DFT results

Q: What does HSE06 give for a neutral missing F atom (site 2 of 3) in triclinic GaPdF6 (P-1) (32-atom supercell)?
A: The density of states within about 0.4 eV of the Fermi energy is 0.299 states/eV per atom.

Task: estimate the HSE06 result for tetragonal InCd2CuS4 (I-42m).
Answer: CBM effective mass 0.16 mₑ

Q: What does r²SCAN give for neutral Mo on the Co site (site 2 of 2) in hexagonal AlCo6Mo (P-6m2) (24-atom cell, chemical potentials of the pure elements) (remark: doubtful)?
A: The formation energy is 0.79 eV.

Q: What does PBEsol give for CrP4 (C2/c)?
A: The lattice parameter a is 5.148 Å, the length of lattice vector b is 10.65 Å, the c is 5.624 Å, the crystallographic density Dx is 4.038 g cm⁻³, the mean nearest-neighbour (NN) spacing is 2.215 Å and the lattice angle β of the conventional cell is 110.2 degrees.
Measurements on CrP4 (C2/c) find a = 5.191, b = 10.76, c = 5.771 Å (on the paper's own axes).